DFT results

formula & symmetry & system & measured & theory & remark & top optical phonon [cm⁻¹] \\
\hline
MnSe & P6$_{3}$/mmc & +1.5% isotropic strain within the (10$\bar{1}$0) plane & - & MACE-MPA-0 (machine-learned potential) & without LO-TO splitting & 176 \\
CoNi3B2 & Fmm2 & - & - & PET-OMat-S (machine-learned potential) & without LO-TO splitting & 492 \\
TiPbSe$_{3}$ & Amm2 & - & - & MACE-MPA-0 (machine-learned potential) & without LO-TO splitting & 236 \\
NaInO & P4/mmm & - & - & SevenNet-l3i5 (machine-learned potential) & without LO-TO splitting & 294 \\
CuH & P6$_{3}$mc & -1% isotropic strain within the (10$\bar{1}$0) plane & - & DFT (PBEsol) & without LO-TO splitting & 1203 \\
LiNbO3-type TiMgO$_{3}$ & - & - & TiMgO3 (R-3): highest zone-centre phonon 714 cm⁻¹ (powder, 293 K, Raman spectroscopy) & PBE+U & without LO-TO splitting & 748 \\
CuAu-I ordered GaInAs$_{2}$ & P$\bar{4}$m2 & - & - & PET-MAD-S 1.6 (machine-learned potential) & without LO-TO splitting & 239 \\
ZnAc$_{2}$Ge & Fm$\bar{3}$m & - & - & DFT-LDA & without LO-TO splitting & 127 \\
rutile SnO$_{2}$ & P4$_{2}$/mnm & at a pressure of 8 GPa & SnO2 (rutile (cassiterite), P42/mnm) at ambient pressure: highest zone-centre phonon 773 cm⁻¹ (Raman) & rigid-ion Morse (force field) & without LO-TO splitting & 904 \\
rutile GeO$_{2}$ & P4$_{2}$/mnm & - & highest zone-centre phonon 870 cm⁻¹ (rutile, B2g Raman) & DFT (PBE) & without LO-TO splitting & 787 \\
Heusler TaRu2Al & Fm-3m & - & - & MACE-MPA-0 (machine-learned potential) & without LO-TO splitting & 313 \\
Sr2RuPbO6 & P4/mmm & - & - & MACE-MPA-0 (machine-learned potential) & without LO-TO splitting & 725 \\
WSn$_{2}$SiO$_{8}$ & R3m & - & - & PET-MAD-S 1.6 (machine-learned potential) & without LO-TO splitting & 1100 \\
BiLi$_{3}$ & P6$_{3}$/mmc & +2.4% [11$\bar{2}$0] uniaxial strain & - & PET-OMat-S (machine-learned potential) & without LO-TO splitting & 388 \\
AlInN$_{2}$ & R3m & at a pressure of 3 GPa & - & DFT (PBEsol) & without LO-TO splitting & 735 \\
Cu$_{2}$CsCl$_{3}$ & Cmcm & - & - & DFT (PBE) & without LO-TO splitting & 272 \\
Al$_{2}$Se$_{2}$ClBr & Pmm2 & -2.4% isotropic strain within the (001) plane & - & PBE+D3(BJ) & without LO-TO splitting & 397 \\
LaYAlScO6 & R3 & - & - & MACE-MPA-0 (machine-learned potential) & without LO-TO splitting & 577 \\
GaInPAs & Pmm2 & +1% (100) biaxial strain, out-of-plane dimension fixed & - & PET-MAD-S 1.6+D3(BJ) (machine-learned potential) & without LO-TO splitting & 317 \\
PbLi$_{8}$O$_{6}$ & R$\bar{3}$ & strained +6.75% in shear between [1$\bar{1}$00] and [0001] & - & DFT (PBEsol) & without LO-TO splitting & 635 \\
Zn$_{3}$SeTe$_{2}$ & P3m1 & - & - & DFT-LDA & without LO-TO splitting & 225 \\
MoWSe$_{4}$ & P$\bar{6}$m2 & +2.4% isotropic strain within the (0001) plane & - & GFN1-xTB (tight binding) & without LO-TO splitting & 294 \\
Al2NP & R3m & - & - & DFT (PBEsol) & without LO-TO splitting & 641 \\
wurtzite InP & - & +2% (0001) biaxial strain, out-of-plane dimension fixed & unstrained InP (zinc blende, F-43m): highest zone-centre phonon 305 cm⁻¹ (single crystal, 300 K, Raman scattering) & GFN1-xTB (tight binding) & without LO-TO splitting & 317 \\